Simulation summary

Q: What does r2SCAN give for tetragonal MgNi2Be [P4/mmm, #123]?
A: The K0 is 134 GPa.

Q: What does r2SCAN+U give for HgFeOF2 [I4122]?
A: The net magnetization is 0.00 Bohr magnetons per atom.

Task: estimate the r2SCAN result for Cs2HfF6 [Fm-3m].
Answer: volume per atom 21.8 A^3/atom
Experiment gives Cs2HfF6 (P-3m1) a volume of 19.65 Å³/atom (diffraction).

Q: What does PBE give for tetragonal LiSc2Sn2 [P4/mbm, #127]?
A: The volume per atom is 22.8 A^3/atom.